First-principles data

## NaAcSb2 (P21/m), element: Sb
DFT-r2SCAN results
mean screening shift of Sb 3d5/2: 0.24 eV

## YCu2In (P63/mmc), compare: mixture
DFT-PBEsol results
volume in PBEsol: 18.06 Å³ per atom
formation energy in PBEsol: -0.344 eV per atom
experimental value: YCu2In (Fm-3m): volume = 17.98 Å³/atom (diffraction)

## CsNaSe (P4/nmm, tetragonal)
r2SCAN+rVV10 results
density: 3.96 g/cm³
energy above competing phases: -53 meV/atom
cohesive energy: 2.88 eV/atom

## BaAl2Si2 (I4/mmm, tetragonal), compare: structure
PBEsol against the same structure results
energy in PBEsol above the lower structure in its try's report: -8 meV per atom

## Li3NiMnO5 (P2/c)
r2SCAN+U results
net moment: 0.0 μB/atom

## AgLuTe2 (P3m1, trigonal)
DFT-r2SCAN results
volume: 31 Å³/atom

## Y2BeMoO7 (Cm, monoclinic)
DFT-r2SCAN results
net moment: 0.0 μB/atom

## K2TeSe2 (Immm)
a symmetry test for piezoelectricity results
size of the longitudinal piezoelectric coefficient d along c: 0.0 pC/N
largest coupling of a longitudinal thickness vibration: 0.0 %
largest longitudinal piezoelectric strain coefficient: 0.0 pC/N
largest longitudinal piezoelectric stress coefficient: 0.00 C/m²
largest longitudinal piezoelectric voltage coefficient: 0 mV m/N
hydrostatic piezoelectric coefficient: 0.0 pC/N